First-principles data

When HfReSe2Te2 in P-6m2 is calculated with rVV10, the calculated density is 8.280 g/cm3, the nearest-neighbor distance averaged over all atoms is 2.743 Å, the unit cell dimension a is 3.664 Å, the length of lattice vector c is 13.42 Å and the average of the 6 shortest interatomic distances from the Re site is 2.603 Å.
When Nb8Cr in I4/mmm is calculated with SevenNet-0 (machine-learned potential) (remark: without LO-TO splitting), the highest optical phonon frequency at Γ is 186 cm⁻¹.
When Mo4Al3 in P6/mmm (on the lattice of Nb4Al3) is calculated with TM (remark: doubtful: the average over energy may be far from the value at the Fermi level itself, and can even change the other way), the density of states N(E) averaged over approximately E_F ± 0.2 eV is 0.729 states/eV per atom.
When Cd7ZnTe8 in P3m1 is calculated with DFT-PBEsol, the hole effective mass (harmonic mean over directions) is 0.175 m_e, the isotropic shear modulus μ (Hill approximation) is 14.34 GPa, the polycrystalline Young's modulus (Hill) is 38.61 GPa, the C11 is 61.24 GPa and the C12 is 33.80 GPa.
When orthorhombic HfTaV2C4 in Cmmm, No. 65 is calculated with hybrid DFT (HSE06), the density of states N(E) averaged over approximately E_F ± 0.2 eV is 0.376 states/eV per atom.
When rhombohedral sodium bismuth disulfide in R3m, No. 160 is calculated with TASK, the computed direct band gap is 2.682 eV. In experiments on NaBiS2 (alloy, Fm-3m), the band gap is 1.4 eV (nanostructure, optical absorption).
When monoclinic CaHfSi2O7 in C2, No. 5 is calculated with SevenNet-0+D3(BJ) (machine-learned potential), the softest optical mode frequency at q = 0 (negative if unstable) is 64.30 cm⁻¹.
We ran hybrid DFT (HSE06) on cubic Zr3Au in Pm-3n, No. 223 (constrained to the Ti3Au lattice) and found that its computed E_g is 0.00 eV.
When trigonal Mg2YLu2In in P3m1, No. 156 is calculated with hybrid DFT (HSE06), the volume is 26.0 Å³ per atom.
When tetragonal SrCuSeF in P4/nmm, No. 129 is calculated with GLLB-SC, the computed E_g is 2.92 eV. As measured, SrCuSeF (P4/nmm) has an optical gap of 2.8 eV (at an unstated temperature, by optical transmission, on a film).
We ran DD-r2SCANH on Cu2AlBSe4 in I-4 and found that its computed direct band gap is 2.745 eV.
We ran HSE06+D3(BJ) on rhombohedral SnTi2Se6 in R-3, No. 148 and found that its formation energy per atom is -0.93 eV per atom.
We ran LAK on tetragonal CuAlSnSe4 in I-4, No. 82 ((001) in-plane biaxial strain of -2%) and found that its volume is 25.8 Å³ per atom.
We ran MACE-MPA-0 (machine-learned potential) on rhombohedral RbInO2 in R-3m, No. 166 and found that its softest optical mode frequency at q = 0 (negative if unstable) is 73.25 cm⁻¹.
When tetragonal SiS2 in I-42d (+0.8% biaxial strain in the (001) plane) is calculated with PBE0-1/3, the computed E_g is 5.62 eV.
We ran DFT-PBEsol on tetragonal RuAg in P4/mmm, No. 123 and found that its calculated density is 11.60 g/cm3, its nearest-neighbor distance averaged over all atoms is 2.621 Å, its unit cell dimension a is 2.621 Å, its length of lattice vector c is 4.354 Å and its average of the 12 shortest interatomic distances from the Ag site is 2.780 Å.
When monoclinic Ca4Rh2NiPdZn2 in Cm, No. 8 is calculated with AM05 (remark: doubtful: it includes the strain energy of another functional's geometry), the formation energy referenced to the Imm2 phases of Ca2RhPdZn and Ca2RhNiZn is 3.464 meV/atom.
When β1-trinickel silicide (uniaxially strained by -1% along [110]) is calculated with r2SCAN-L, the volume is 10.5 Å³ per atom.
We ran rMS-RPBEl on tetragonal Zr4TiCu in P4/mmm, No. 123 and found that its density of states N(E) averaged over approximately E_F ± 0.2 eV is 1.235 states/eV per atom.
When orthorhombic Tl2PdO2 in Cmc2_1, No. 36 is calculated with r2SCAN+D3(BJ)-ATM (remark: doubtful: the gap is so narrow that the bands may be inverted), the electron effective mass is 0.42 m_e.
We ran vdW-DF-cx on tetragonal V2In in I4/mmm, No. 139 (+3% axial strain along [001] at fixed cross-section) and found that its density of states N(E) averaged over approximately E_F ± 0.2 eV is 0.718 states/eV per atom, its average electron speed at the Fermi level is 3.499 10⁵ m/s, its elastic strain energy is 9.079 meV/atom and its stress along the uniaxial loading direction (positive for tension) is 5.881 GPa.
When tetragonal Ba3In2O6 in I4/mmm, No. 139 ((110) in-plane biaxial strain of -2%) is calculated with DFT-PBEsol, the volume is 16.6 Å³ per atom. In experiments on unstrained Ba3In2O6 (I4/mmm), the volume is 17.33 Å³/atom (diffraction).
When tetragonal ZrZnIn2 in P4/mmm, No. 123 is calculated with r2SCAN+SOC, the volume is 20.0 Å³ per atom.
We ran vdW-DF2 on Zr3PdZn2 in P4/mmm and found that its volume is 19.9 Å³ per atom.